Formula  Symmetry  Case  Theory  Result  expt.
Rh  No. 194  +2% biaxial (0001) strain at constant perpendicular cell length  DFT-r2SCAN  density of states within about 0.2 eV of the Fermi energy 1.556 states/eV per atom; average Fermi velocity 3.983 10⁵ m/s; Drude ħω_p (rms average over x, y and z) 7.853 eV; intraband plasma frequency ω_p (E ∥ ab) 7.774 eV; c-axis unscreened plasma energy 8.008 eV; direction-averaged resistivity scaling figure of merit (ρ_0λ) 4.112 10⁻¹⁶ Ω m²  Rh (Fm-3m): product of resistivity and mean free path 4.5 10⁻¹⁶ Ω m² (film, by Fuchs' model, Fuchs-Sondheimer fit of resistivity against thickness); unstrained Rh (Fm-3m): plasma energy 5.19 eV (from infrared Drude fit, optical), plasma energy 4.16 eV (from infrared Drude fit, optical)
GaMnGe  No. 129  -  r2SCAN+rVV10  density of states within about 0.2 eV of the Fermi energy 0.500 states/eV per atom; spin polarisation of the electronic states near the Fermi level -14.48 %; maximum local spin moment 3.175 μ_B  ordered moment 1.66 μB (Cu2Sb type, for Mn, M(I) site)
Ga3P2Bi  No. 156  constrained to the Ga3P2Sb lattice  DFT-HSE06  calculated bandgap 0.00 eV  -
SnRbSb  No. 156  -  TM  effective mass of electrons 0.09 m0  -
PtCdMgO4  No. 74  -  SevenNet-l3i5 (machine-learned potential)  V/N 12.7 A^3/atom  -
L10 NiPd  P4/mmm  -  DFT-HSE06  stiffness matrix element C44 120.5 GPa; maximum local spin moment 1.333 μ_B  -
VSn2S2Se4  P3m1  -  MS-B86bl  net magnetization 0.12 Bohr magnetons per atom  -
ordered Mo0.8W0.2  No. 2  -  DFT-r2SCAN  V/N 15.7 A^3/atom  -
ZnHg2BeTe4  No. 160  biaxially strained by +1.2% in the (10-10) plane  DFT-r2SCAN  calculated direct band gap 0.273 eV  -
GaAgSeTe  No. 9  under an applied pressure of 1.5 GPa  DFT-HSE06  maximum first-shell Ga–neighbour separation r_max 2.609 Å; ΔV/V_0 -2.821 %  -
TaTi3O7  No. 20  -  DFT-PBEsol  formation energy from the elements -2.77 eV/atom  -
Ga3NAs2  No. 156  -  DFT (LDA)  density of states within about 0.2 eV of the Fermi energy 0.095 states/eV per atom  -
TlCaSeI  No. 160  -  DFT-HSE06  calculated direct band gap 3.106 eV  -
MgSi5  P-6m2  -  DFT-HSE06  min. optical phonon freq. at Γ (imag. as negative) -58.56 cm-1  -
Ni2ReTi3  No. 123  -  DFT-PBEsol  density of states within about 0.4 eV of the Fermi energy 0.994 states/eV per atom; maximum zone-centre vibrational frequency of the computational cell 307.2 cm-1  -
Co2Mo  No. 63  -  DFT-HSE06  min. optical phonon freq. at Γ (imag. as negative) 119.9 cm-1  -